HSE predicts that SnO2 (Ima2) has a theoretical bandgap energy of 4.13 eV. Experimentally, SnO2 (rutile, P42/mnm) has a band gap of 3.8 eV (powder, UV-vis-NIR diffuse reflectance).
r²SCAN predicts that BaSrPtSi (R3m) (constrained to the BaSrPtGe lattice) has an electronic DOS in a window of about ±0.2 eV centered on the Fermi energy of 0.651 states/eV per atom, a ⟨v$_F$⟩ of 3.001 10⁵ m/s, a direction-averaged Drude plasma frequency of 2.433 eV, a Drude ħω_p (ab-plane component) of 2.956 eV, a (ρλ)_avg over directions of 42.52 10⁻¹⁶ Ω m² and a basal-plane ρλ of 29.63 10⁻¹⁶ Ω m².
PET-OMat-S (machine-learned potential) predicts that Hf$_2$Sn (Cmmm) (-1% biaxial strain parallel to (100)) has a volume per atom of 21.7 Å³ per atom.
HSE predicts that ordered AgBTe$_{1.5}$Se$_{0.5}$ (C2) has a formation energy per atom of 0.04 eV atom⁻¹.
HSE gives Rb$_2$O (P6$_3$/mmc) a theoretical bandgap energy of 0.91 eV.
PET-MAD-S 1.6 (machine-learned potential) gives Hf$_4$AuSiC$_2$ (P$\bar{6}$m2) a compression modulus of 153 GPa.
MS-B86bl gives Mn5Fe3N2 (I4/mmm) a volume per atom of 11.7 Å³ per atom.
r²SCAN predicts that PtIrGe$_2$ (Pmc2$_1$) has a calculated density of 13.87 g/cc, an average nearest-neighbor distance ⟨d$_{NN}$⟩ of 2.467 Å, a unit-cell edge length a of 3.679 Å, a unit-cell edge length b of 6.227 Å, a unit-cell parameter c of 5.568 Å and an avg. NN distance at the Pt site (6 neighbors) of 2.597 Å.